formula; space group; experiment; method; volume [Å³ per atom]
HgSO4; Pmn21, no. 31; volume 12.65 Å³/atom (diffraction); HSE06; 13.2
ScIn3S6; R3, no. 146; -; r2SCAN; 22.1
PbIr2O6; P-31m, no. 162; -; r2SCAN; 13.5
RbSbOF4; P21/m, no. 11; -; r2SCAN+rVV10; 15.4
W2TeSe3; R3m, no. 160; -; r2SCAN+rVV10; 22.1
ScIn2O2; R-3m; -; r2SCAN; 16.6
Ru2Ir2Si3P; P21/c, no. 14; -; r2SCAN; 13.6
Ba2WP3; C2/m, no. 12; -; r2SCAN; 26.9